Computed values

When trigonal Al1 C1 N1 Si1 (P3m1) is calculated with mBJ, the calculated direct gap E_g,dir is 5.247 eV.

When Hf3S2Se2Te2 (P3m1) (-2.25% biaxial strain in the (0001) plane, other dimensions held) is calculated with r2SCAN+D3(BJ), the mean distance to the closest neighbouring atom is 2.640 angstrom, the smallest first-neighbour distance of sulfur is 2.516 angstrom and the first-shell S bond distance (max.) is 2.543 angstrom.

We ran r²SCAN on Zn4N (Pm-3m) and found that its cell length a is 4.109 angstrom, its crystallographic density D_x is 6.593 g/cm^3, its mean distance to the closest neighbouring atom is 2.225 angstrom and its average distance between Zn and its 2 nearest neighbours is 2.267 angstrom.

When VFe2Ni9 (Immm) is calculated with PBEsol, the VNi₃–FeNi₃ mixing energy (I4/mmm endmembers as reference) is 12.38 meV/atom, the Voigt-Reuss-Hill Poisson ratio ν_VRH is 0.297, the longitudinal sound velocity v_l (polycrystalline) is 6.417 km/s, the polycrystalline shear wave velocity is 3.445 km/s and the Debye temperature derived from elastic moduli is 520.8 K.

We ran r2SCAN+SOC on hexagonal Au5 Ta1 (P-62m) and found that its calculated bandgap energy is 0.00 eV.

We ran LDA on zincblende magnesium selenide (+2.4% (111) biaxial strain) and found that its V/N is 26.0 Å³/atom.

We ran r2SCAN+rVV10 on orthorhombic Ba1 Ca2 F6 (Immm) and found that its V/N is 15.3 Å³/atom.

We ran PBEsol on PbSbO2I (P21/m) and found that its average electronic part of the relative permittivity is 6.304 and its zero-frequency electronic refractive index (directional average) is 2.511.

When rhombohedral Cd1 Mg1 Te2 (R3m) is calculated with r²SCAN (remark: without LO-TO splitting), the ω_max(Γ) is 251 1/cm.

When Li2TlGaTe4 (I-4) (+2% uniaxial strain along [001]) is calculated with PBEsol (remark: doubtful), the total (electronic + ionic) dielectric constant is 13.0.

When Al2 Ga1 N3 (alloy, P63mc) is measured, the band gap is 4.87 eV (film, optical transmittance and reflectance). When orthorhombic Al2 Ga1 N3 (Imm2) is calculated with HSEsol, the calculated bandgap energy is 4.45 eV.

When Al2TaNbO8 (Immm) is calculated with SG4, the average electronic part of the relative permittivity is 4.928 and the zero-frequency electronic refractive index (directional average) is 2.220.